DFT results

MnUF6 in P21/m by r2SCAN+U -> V/N 12.3 A^3/atom
RhTeI in P63mc by r2SCAN+rVV10 -> V/N 27.8 A^3/atom
GaAsO₄ in #109 by PBE -> V/N 10.0 A^3/atom [measured: GaAsO4 (P3121): volume 13.61 Å³/atom (173 K, diffraction)]
alpha-Sr₃(PO₄)₂ by PBE -> V/N 13.2 A^3/atom [measured: volume 12.69 Å³/atom (diffraction)]
HfMoP in #189, no spin by r2SCAN -> V/N 15.6 A^3/atom
Hg3Au2S4 in Ccce by r2SCAN+rVV10 -> V/N 25.1 A^3/atom
TmMn₄Ge in #63 by r2SCAN -> V/N 16.9 A^3/atom
KCuZr₂S₄ in #166 by r2SCAN -> V/N 19.6 A^3/atom
C2O2S3 in P21 by r2SCAN+D4 -> V/N 18.2 A^3/atom
RhBe₄Ge in #216 by r2SCAN -> V/N 9.8 A^3/atom
BaCoIO₆ in #12 by r2SCAN+U -> V/N 14.2 A^3/atom
MnCo₂Ga₅ in #84 by r2SCAN -> V/N 15.1 A^3/atom
antifluorite Ag2Te in Fm-3m by r2SCAN+rVV10 -> V/N 24.5 A^3/atom [measured: Ag2Te (P21/c): volume 22.56 Å³/atom (297 K, diffraction)]
Au5S2Br in Cmme by r2SCAN+rVV10 -> V/N 24.3 A^3/atom
TmPt2In in Fm-3m by PBE -> V/N 19.2 A^3/atom
NaAlI₄ in #62 by r2SCAN+rVV10 -> V/N 39.6 A^3/atom [measured: volume 41.29 Å³/atom (diffraction)]
CaScIr₄B₄ in #22 by r2SCAN -> V/N 14.3 A^3/atom
Cu₂IO₆ in #15 by r2SCAN+rVV10 -> V/N 10.6 A^3/atom
InPO₄·H₂O in #2 by PBE -> V/N 10.8 A^3/atom [measured: volume 10.28 Å³/atom (diffraction)]
LiCl in #205 by r2SCAN0 -> V/N 19.1 A^3/atom [measured: LiCl (Fm-3m): volume 17.00 Å³/atom (diffraction)]
Cs3CoO4 in I-42m by r2SCAN -> V/N 23.3 A^3/atom
UCo₃NiB in #191 by r2SCAN -> V/N 11.9 A^3/atom
Li₂Si₂O₅ in #1 by r2SCAN -> V/N 12.1 A^3/atom [measured: Li2Si2O5 (Ccc2): volume 11.23 Å³/atom (293 K, diffraction)]
MoBr₂Cl in #70 by r2SCAN+U+rVV10 -> V/N 27.8 A^3/atom